* NbO8TaW2 in Cmm2: PET-MAD-S 1.6 (machine-learned potential) volume 11 Å3/atom
* HfTiZr2O8 in I-42m, neutral Zr vacancy, 24-atom cell, from the pure elements: GGA-PBEsol E_form 16.6 eV
* CSi in Cm: GGA-PBE theoretical maximum gap around the Fermi energy 0.604 eV, theoretical HOMO-LUMO gap 0.604 eV; vs measured: CSi (4H, P63mc): band gap 3.28 eV (p-type)
* 4H-S2Sn, O(S) (site 2 of 2), substituted fraction x = 1/16: PBE+D3(BJ) theoretical maximum gap around the Fermi energy 0.949 eV, theoretical HOMO-LUMO gap 0.949 eV; vs measured: undoped S2Sn (4-layer polytype, P63mc): band gap 2.22 eV (optical absorption)
* AsNbP in Cm: PET-MAD-S 1.6 (machine-learned potential) ΔE_f -0.7 eV per atom
* Si2CGe in P3m1: r²SCAN DOS within ~0.4 eV of E_F 0.193 states/eV per atom
* Mn3Sn in P6_3/mmc: GGA-PBE volume 14 Å3/atom; vs measured: volume 15.77 Å³/atom (diffraction)
* GeSiV in F222: GGA-PBE DOS within ~0.4 eV of E_F 0.547 states/eV per atom
* Al3InN4 in Cm: HSE03 theoretical minimum direct band gap 3.257 eV
* GaSiTi2, film, in (010) orientation,, roughly 10 angstroms thick, using the ordered phase's crystallographic axes, outermost gallium atoms replaced by cadmium: LDA magnetization M 0.1 Bohr magnetons per atom
* HfPtS4 in P2/m, two-dimensional (2D) nanosheet, number of layers: 1: LDA (remark: doubtful: the cell's symmetry or starting geometry may have kept it from a lower structure) electron affinity 5.5 eV
* Co4NbTi in F-43m: GGA-PBEsol unit cell dimension a 6.590 angstrom